First-principles data

[DFT (PBEsol)] orthorhombic TaMo [Cmmm]: isotropic aggregate VS = 2.476 km s⁻¹, Debye temperature from elastic wave velocities = 326.2 K
[r2SCAN meta-GGA] rhombohedral Si5C4Ge [R3m], at 12 GPa (remark: doubtful: the cell's symmetry or starting geometry may have kept it from a lower structure): density of states within about 0.2 eV of the Fermi energy = 0.171 states/eV per atom
[RPBE] Co [Fm-3m]: density of states within about 0.2 eV of the Fermi energy = 1.180 states/eV per atom, mean carrier speed at the Fermi energy = 3.714 10⁵ m/s, degree of spin polarisation around EF = -74.51 %, Hill shear modulus = 84.64 GPa, Young's modulus (Voigt–Reuss–Hill average) = 220.2 GPa, elastic stiffness constant C11 = 240.6 GPa; vs experiment: Young's modulus 199.7 GPa (β (fcc), 298 K), C11 225 GPa (298 K); Co (P63/mmc): shear modulus 76.5 GPa
[PW91] InSe (indium(II) selenide), two-dimensional crystal, -0.75% biaxial strain in its plane: E_vac − E_CBM = 4.2 eV